ordered FeGe0.25Si0.75 (R3) ((0001) plane strained biaxially by +1%) was studied in PBEsol, where its volume equals 11 Å³/atom.
spinel CdAl2S4 (Fd-3m) was studied in SCAN, where its volume equals 19 Å³/atom. Measurements on CdAl2S4 (I-4) find a volume of 22.82 Å³/atom (diffraction).
Within PET-OMat-S (machine-learned potential), Sn3As2 (Pn-3m) is found to have a volume of 32 Å³/atom.
BaCaSb4O12 (P-31m) ((0001) plane strained biaxially by -0.8%) was studied in MACE-MPA-0+D3(BJ) (machine-learned potential), where its volume equals 15 Å³/atom.
Within MACE-MPA-0 (machine-learned potential), ZnAl2ZrN4 (Pm) is found to have a volume of 12 Å³/atom.
Within PET-MAD-S 1.6 (machine-learned potential), In3GaP3Sb (Pm) (uniaxial strain ε = +1% along [010]) is found to have a volume of 27 Å³/atom.
Within GFN1-xTB (tight binding), PtSe (P63/mmc) is found to have a volume of 20 Å³/atom.
Fe3Ni3O8 (Imm2) (uniaxial strain ε = +1.6% along [001]) was studied in PBEsol (remark: doubtful), where its volume equals 9 Å³/atom.
TaW3Si8 (C2/m) was studied in PET-MAD-S 1.6 (machine-learned potential), where its volume equals 14 Å³/atom.
ordered Si0.5Ge0.25Sn0.25 (P-4m2) was studied in PBEsol, where its volume equals 24 Å³/atom.
AlN (F-43m) ((111) plane strained biaxially by +1.5%) was studied in MEAM (force field), where its volume equals 11 Å³/atom. As measured, unstrained AlN (P63mc) has a volume of 10.43 Å³/atom (diffraction).
Within PBE+U, Cs2Ni3SnF12 (R-3m) is found to have a volume of 17 Å³/atom.